Computed values

When yttrium orthoborate (R-3c, no. 167) is calculated with r²SCAN, the highest zone-centre line's slope with pressure is 5.29 cm⁻¹ per GPa, the highest zone-centre line's Grüneisen parameter is 0.61, the slope with pressure of the highest Raman-active line is 5.29 cm⁻¹ per GPa, the least Grüneisen parameter of a zone-centre line above 50 cm⁻¹ is -4.58, the bulk modulus under hydrostatic pressure is 143 GPa and the highest vibration at Γ, without the longitudinal shift is 1242 cm⁻¹.

When Ru2Rh2BeSi2 (Pnma) is calculated with r²SCAN, the highest zone-centre line's slope with pressure is 3.80 cm⁻¹ per GPa, the highest zone-centre line's Grüneisen parameter is 2.11, the highest Raman-active line's slope with pressure is 3.70 cm⁻¹ per GPa, the least Grüneisen parameter of a zone-centre line above 50 cm⁻¹ is 1.00, the bulk modulus under hydrostatic pressure is 244 GPa and the highest vibration at Γ, without the longitudinal shift is 441 cm⁻¹.

We ran r²SCAN+rVV10 on BeSnSb2 (I-42d, no. 122) and found that its highest zone-centre line's slope with pressure is 15.75 cm⁻¹ per GPa, its highest zone-centre line's Grüneisen parameter is 1.72, its highest Raman-active line's slope with pressure is 15.75 cm⁻¹ per GPa, its least Grüneisen parameter of a zone-centre line above 50 cm⁻¹ is -1.39, its bulk modulus under hydrostatic pressure is 54 GPa and its highest vibration at Γ, without the longitudinal shift is 492 cm⁻¹.

When Ca5Tm10H4O10F16 (P-3m1, no. 164) is calculated with GGA-PBEsol, the highest zone-centre line's slope with pressure is 27.47 cm⁻¹ per GPa, the highest zone-centre line's Grüneisen parameter is 2.81, the highest Raman-active line's slope with pressure is 27.47 cm⁻¹ per GPa, the least Grüneisen parameter of a zone-centre line above 50 cm⁻¹ is 0.43, the bulk modulus under hydrostatic pressure is 106 GPa and the highest vibration at Γ, without the longitudinal shift is 1032 cm⁻¹.

When MnP-type PtGe (Pnma) is calculated with r²SCAN, the highest zone-centre line's slope with pressure is 1.96 cm⁻¹ per GPa, the highest zone-centre line's Grüneisen parameter is 1.25, the highest Raman-active line's slope with pressure is 1.96 cm⁻¹ per GPa, the least Grüneisen parameter of a zone-centre line above 50 cm⁻¹ is 1.25, the bulk modulus under hydrostatic pressure is 161 GPa and the highest vibration at Γ, without the longitudinal shift is 252 cm⁻¹.

In the lab, AlN (F-43m) shows a highest zone-centre phonon of 646 cm⁻¹ (film, infrared spectroscopic ellipsometry). When zinc-blende aluminium nitride is calculated with r²SCAN, the highest zone-centre line's slope with pressure is 4.51 cm⁻¹ per GPa, the highest zone-centre line's Grüneisen parameter is 1.43, the highest Raman-active line's slope with pressure is 4.51 cm⁻¹ per GPa, the least Grüneisen parameter of a zone-centre line above 50 cm⁻¹ is 1.43, the bulk modulus under hydrostatic pressure is 210 GPa and the highest vibration at Γ, without the longitudinal shift is 663 cm⁻¹.

We ran r²SCAN on Lu2Ta3N4 (P63/mmc, no. 194) and found that its highest zone-centre line's slope with pressure is 3.44 cm⁻¹ per GPa, its highest zone-centre line's Grüneisen parameter is 1.39, its highest Raman-active line's slope with pressure is 3.44 cm⁻¹ per GPa, its least Grüneisen parameter of a zone-centre line above 50 cm⁻¹ is 1.20, its bulk modulus under hydrostatic pressure is 265 GPa and its highest vibration at Γ, without the longitudinal shift is 657 cm⁻¹.

When ThNi2Si2 (I4/mmm, no. 139) is calculated with r²SCAN, the highest zone-centre line's slope with pressure is 5.66 cm⁻¹ per GPa, the highest zone-centre line's Grüneisen parameter is 2.53, the highest Raman-active line's slope with pressure is 5.66 cm⁻¹ per GPa, the least Grüneisen parameter of a zone-centre line above 50 cm⁻¹ is 1.47, the bulk modulus under hydrostatic pressure is 159 GPa and the highest vibration at Γ, without the longitudinal shift is 357 cm⁻¹.